{"formula": "monoclinic molybdenum diphosphide (MoP₂)", "sg": "#12", "case": "at 6 GPa", "xc": "DFT (PBEsol)", "remark": "without LO-TO splitting", "highest-frequency Γ mode without LO–TO splitting [1/cm]": 506}
{"formula": "Ge4S3Te", "sg": "R3m", "xc": "DFT (PBEsol)", "formation energy per atom [eV per atom]": -0.04}
{"formula": "hexagonal NaIBr₂", "sg": "#194", "xc": "DFT (PBEsol)", "remark": "without LO-TO splitting", "highest-frequency Γ mode without LO–TO splitting [1/cm]": 211}
{"formula": "FrAgCu2Se2", "sg": "C2/m", "xc": "DFT (PBEsol)", "bulk modulus [GPa]": 17}
{"formula": "lithium niobate-type magnesium titanate", "case": "-1% biaxial strain in the (10-10) plane", "xc": "rigid-ion Morse (force field)", "strain energy E_s [meV atom⁻¹]": 2.386, "⟨σ_∥⟩ (tension positive) [GPa]": -3.769}
{"formula": "trigonal TiZrSeTe₃", "sg": "#156", "xc": "DFT (LDA)", "calculated bandgap energy [eV]": 0.00}
{"formula": "rhombohedral Mg₂Pb₃S₅", "sg": "#166", "xc": "DFT (PBEsol)", "calculated E_g^dir [eV]": 0.737}
{"formula": "rhombohedral MgYScHfO₆", "sg": "#146", "case": "-3.6% biaxial strain in the (0001) plane, other dimensions held", "xc": "DFT (r2SCAN)", "lowest zone-center optical phonon frequency (negative if imaginary) [1/cm]": 157.5, "average high-frequency dielectric constant": 4.015, "polarization-averaged long-wavelength refractive index": 2.004, "linear birefringence (e-ray index minus o-ray index)": -0.027}
{"formula": "tetragonal Ga₅SbAs₄", "sg": "#82", "xc": "r2SCAN+SOC", "cell volume per atom [Å3/atom]": 23.9}
{"formula": "CaCdO2", "sg": "P3121", "case": "on the lattice of SrCdO2", "observed": "unstrained Cd0.5Ca0.5O (alloy, Fm-3m): optical gap = 2.83 eV", "xc": "DFT (PBEsol)", "calculated E_g^dir [eV]": 1.383}
{"formula": "tetragonal CsTl₂NbSe₄", "sg": "#121", "xc": "TPSS", "formation energy per atom [eV per atom]": -0.79}
{"formula": "hexagonal zirconium dialuminide (ZrAl₂)", "sg": "#191", "case": "-3% uniaxial strain along [1-100]", "xc": "PET-MAD-S 1.6 (machine-learned potential)", "cell volume per atom [Å3/atom]": 17.7}
{"formula": "tetragonal Nb₂PtPd", "sg": "#123", "xc": "DFT (PBEsol)", "remark": "doubtful", "mean Fermi velocity ⟨v_F⟩ [10⁵ m/s]": 5.170}
{"formula": "Mg3ZnTe4", "sg": "P-43m", "xc": "DFT (r2SCAN)", "E_mix (ref. ZnTe and MgTe, both F4̄3m) [meV atom⁻¹]": 13.48}
{"formula": "MoPt2", "sg": "I4/mmm", "xc": "SCAN", "mean Fermi velocity ⟨v_F⟩ [10⁵ m/s]": 2.647}
{"formula": "monoclinic Mg₄TaNbN₆", "sg": "#8", "case": "+2.4% biaxial strain in the (100) plane, other dimensions held", "xc": "DFT (r2SCAN)", "strain energy E_s [meV atom⁻¹]": 12.62, "⟨σ_∥⟩ (tension positive) [GPa]": 6.124}
{"formula": "tetragonal CaAg₂Ge₂", "sg": "#139", "case": "+2% uniaxial strain along [110], other dimensions held", "xc": "revTPSS", "electronic DOS in a window of about ±0.2 eV centered on the Fermi energy [states/eV per atom]": 0.298}
{"formula": "rhombohedral HgZn₄STe₄", "sg": "#160", "xc": "PBEsol+D3(BJ)", "cell volume per atom [Å3/atom]": 26.1}
{"formula": "orthorhombic MnC₄", "sg": "#58", "case": "on the lattice of MnB4", "xc": "r2SCAN+SOC", "electronic DOS in a window of about ±0.2 eV centered on the Fermi energy [states/eV per atom]": 0.272, "max. atomic spin moment m_s [μB]": 1.933, "highest atom-resolved orbital moment m_L in absolute value [μB]": 0.002}
{"formula": "Y4ZnAl3", "sg": "P4/mmm", "xc": "HISS", "electronic DOS in a window of about ±0.2 eV centered on the Fermi energy [states/eV per atom]": 0.341}
{"formula": "CuIn2SnBi", "sg": "P3m1", "case": "on the lattice of AuIn2SnBi", "xc": "HISS", "calculated bandgap energy [eV]": 0.00}
{"formula": "ZnFeSe2", "sg": "P-4m2", "xc": "DFT (LDA)", "remark": "not the ground state; without LO-TO splitting", "highest-frequency Γ mode without LO–TO splitting [1/cm]": 268}
{"formula": "trigonal Zn₂GaAl₂", "sg": "#164", "xc": "DFT (r2SCAN)", "product of resistivity and electron mean free path along the c direction [10⁻¹⁶ Ω m²]": 6.006}
{"formula": "orthorhombic Pb₃CdTe₄", "sg": "#47", "case": "-2% biaxial strain in the (001) plane", "xc": "HISS+SOC", "cell volume per atom [Å3/atom]": 31.7}
{"formula": "rhombohedral zinc hexafluorostannate (ZnSnF₆)", "sg": "#148", "xc": "DFT (LDA)", "formation energy per atom [eV per atom]": -2.64}
{"formula": "scheelite LuNbO4", "sg": "I41/a", "xc": "HSE12s", "calculated E_g^dir [eV]": 5.729}
{"formula": "hexagonal RbY₂TlSe₄", "sg": "#187", "xc": "PET-OMat-S (machine-learned potential)", "formation energy per atom [eV per atom]": -1.58}
{"formula": "rhombohedral sodium lanthanum titanate (NaLaTi₂O₆)", "sg": "#146", "xc": "hybrid DFT (HSE06)", "calculated E_g^dir [eV]": 3.947, "harmonic mean of the directional hole effective masses [m0]": 2.214, "arithmetic mean of the Voigt and Reuss shear moduli [GPa]": 59.94, "modulus of elasticity (Hill average) [GPa]": 158.1, "single-crystal elastic constant C11 [GPa]": 302.6, "single-crystal elastic constant C12 [GPa]": 121.3}
{"formula": "cubic YCu₂Sn", "sg": "#225", "xc": "DFT (PBEsol)", "mass density [g/cm3]": 7.959, "nearest-neighbor distance averaged over all atoms [Å]": 2.831, "unit-cell edge length a [Å]": 6.537, "average of the 8 shortest interatomic distances from the Sn site [Å]": 2.831}
{"formula": "SnPb3S3Se", "sg": "R3m", "xc": "DFT (LDA)", "remark": "without LO-TO splitting", "highest-frequency Γ mode without LO–TO splitting [1/cm]": 233}
{"formula": "hexagonal BaIrTe", "sg": "#187", "xc": "DFT (LDA)", "formation energy per atom [eV per atom]": -0.55}
{"formula": "tetragonal NaLiSrSiO₄", "sg": "#82", "case": "-3% biaxial strain in the (001) plane, other dimensions held", "xc": "evGW0@r2SCAN", "calculated bandgap energy [eV]": 8.01}